First-principles data

CaHg(CO3)2 in R-3, #148 / r2SCAN with independent particles and HSE06's gap, at long wavelengths / long-wave birefringence by independent particles: 0.206 / long-wave refractive index by independent particles: 1.77
Ca3Ga2Si3O12 in Ia-3d / DFT-r2SCAN / volume: 10.8 Å³/atom; vs experiment: volume = 10.85 Å³/atom (diffraction)
In3VO6 in Ia-3, #206, gap: own, wavelength: 589, thickness: 50 / r2SCAN+U with independent particles and r2SCAN+U's gap, where absorption reaches 1 per μm (remark: 1.50 eV above the gap) / photon energy at which absorption reaches 1 per μm: 2.70 eV
Cu3SiTe4 in I-42m, #121 / r2SCAN+rVV10, from the optical spectrum / plasma energy of the free electrons: 3.19 eV
KLaW2O8 in C2/m, #12 / DFT-HSE06 / energy of formation: -2.58 eV/atom
CuAl3As2Te2 in P-4m2 / r2SCAN+rVV10 / energy of formation: -0.49 eV/atom
forsterite (Mg2SiO4) in Pnma, #62 / r2SCAN+U / density: 3.23 g/cm³ / energy above competing phases: -28 meV/atom; vs experiment: density = 3.22 g/cm³ (forsterite, specific gravity)
Cd2GeSiP4 in I-4, #82, temperature: 300, mass of: Cd, mass: 24.3 / Boltzmann equation in r2SCAN, with Cd's mass set to 24.3 / share of the lattice thermal conductivity that is tunnelling between modes at 300 K by the Boltzmann equation in r2SCAN, with one element's mass changed: 0.54 % / share of the heat-carrying phonons' scattering that is by four-phonon collisions at 300 K by the Boltzmann equation in r2SCAN, with one element's mass changed: 7.5 % / free path beyond which half of the heat is carried at 300 K by the Boltzmann equation in r2SCAN, with one element's mass changed: 235.8 nm / lattice thermal conductivity along a at 300 K by the Boltzmann equation in r2SCAN, with one element's mass changed: 21.53 W/(m K) / lattice thermal conductivity along b at 300 K by the Boltzmann equation in r2SCAN, with one element's mass changed: 21.53 W/(m K) / lattice thermal conductivity along c at 300 K by the Boltzmann equation in r2SCAN, with one element's mass changed: 22.42 W/(m K)
(10-14) Tb2SeS surface in R-3m, #166 / DFT-r2SCAN / surface energy: 0.66 J/m2
Fe2CoCu in I4/mmm, #139 / DFT-r2SCAN / density: 8.45 g/cm³ / energy above competing phases: 148 meV/atom / cohesive energy: 4.46 eV/atom / states at Fermi level: 0.48 per eV per atom
Cd4TeSe3 in P-43m, #215 / Boltzmann equation in r2SCAN+rVV10 / share of the lattice thermal conductivity that is tunnelling between modes at 300 K by the Boltzmann equation in r2SCAN: 3.45 % / ratio of the best direction's lattice thermal conductivity to the worst's at 300 K by the Boltzmann equation in r2SCAN: 1.00 / lattice thermal conductivity in its worst direction at 300 K by the Boltzmann equation in r2SCAN: 3.86 W/(m K) / mean width of the phonons, as a share of their frequency, at 300 K by the Boltzmann equation in r2SCAN: 2.86 % / mean lattice thermal conductivity at 300 K by the Boltzmann equation in r2SCAN: 3.86 W/(m K)
Gd2Mo3O12 in C2/c, #15 / r2SCAN+U with independent particles and r2SCAN+U's gap, where absorption reaches 1 per μm / photon energy at which absorption reaches 1 per μm: 3.79 eV
MgZn4O5 in P3m1, #156 / DFT-r2SCAN / Debye mean of the sound speeds: 3.28 km/s / highest sound speed in any direction: 6.38 km/s / lowest sound speed in any direction: 2.82 km/s / acoustic impedance of a polycrystal: 32.3 MRayl / least lattice thermal conductivity at 300 K by Cahill's model: 1.09 W/(m K)
Cd2GeSiAs4 in I-4, #82 / DFT-r2SCAN / lattice thermal conductivity in its best direction at 300 K by the Boltzmann equation in r2SCAN: 7.21 W/(m K)
Al2O3 in Pna21 / DFT-HSE06 / volume: 8.9 Å³/atom; vs experiment: volume = 8.97 Å³/atom (diffraction)
AcSiSe3 in P21/c, #14 / r2SCAN+D4 (remark: without LO-TO splitting) / top optical phonon: 546 cm-1
Sr5Bi2O2 in P4/mmm, #123 / strained cells' levels (r2SCAN, without spin-orbit coupling) / electrons' deformation potential: 3.7 eV
Ca3CoNb2O9 in P21/c / DFT-r2SCAN / bulk modulus: 159 GPa
Sn2Ge2O7 in P-1 / DFT-HSE06 / calculated band gap: 3.14 eV
(10-2) CaFeF5 surface in P21/c, #14 / DFT-r2SCAN / ionization energy: 7.64 eV
MgZnO2 in Pmc21, start: HSE06 / G₀W₀@HSE06 with spin-orbit coupling / calculated band gap: 5.17 eV; vs experiment: Mg0.5Zn0.5O (alloy): band gap = 4.5 eV (film)
NiHfBr6 in R3, #146 / r2SCAN+U (remark: the magnetic order is undecided) / largest atomic moment: 1.64 μB / magnetisation: 0.10 T / lead of parallel spins over the best other order: 0.0 meV per magnetic atom
ZnBeTe2 in P-4m2, #115 / an optimally tuned hybrid (PBE-based, with a spin-orbit correction) / calculated excess of the least direct gap over the band gap, by the optimally tuned hybrid: 0.23 eV
MnFeSi2 in P21, #4 / r2SCAN+DMFT at 600 K with a fixed double counting, paramagnetic, with an assumed rate for phonons (remark: with mostly assumed scattering) / paramagnet's resistivity at 600 K by DMFT: 202 μΩ cm